{"formula": "Cs₂BH₄", "sg": "#11", "xc": "r2SCAN+rVV10", "magnetic moment [μB/atom]": 0.00}
{"formula": "ZnTe", "sg": "F-43m", "xc": "a fit to the RPA's screening (on r2SCAN's bands)", "inverse range of the screening [Å⁻¹]": 1.17}
{"formula": "Sr₃Ga₃Ge₂NbO₁₄", "sg": "#150", "xc": "DFT-HSE06", "calculated band gap [eV]": 5.15}
{"formula": "Ga₂SiTe", "sg": "#122", "case": "neutral V_Ga defect, Ga-rich", "xc": "r2SCAN+rVV10", "formation energy [eV]": 2.35}
{"formula": "SmBr₃ (samarium(III) bromide)", "sg": "#63", "case": "(021) slab", "xc": "r2SCAN+rVV10", "surface energy [J/m2]": 0.21}
{"formula": "ZrNiGe₂", "sg": "#55", "xc": "DFT-r2SCAN", "magnetic moment [μB/atom]": 0.00}
{"formula": "α-diantimony trioxide", "case": "no spin", "observed": "Sb2O3 (Fd-3m): volume = 17.10 Å³/atom (diffraction)", "xc": "DFT-r2SCAN", "volume [Å³/atom]": 18.0}
{"formula": "Ca2AuN", "sg": "Cmcm", "xc": "r2SCAN+rVV10", "density [g/cm³]": 6.25, "energy above competing phases [meV/atom]": -41, "cohesive energy [eV/atom]": 4.19, "states at Fermi level [per eV per atom]": 0.08}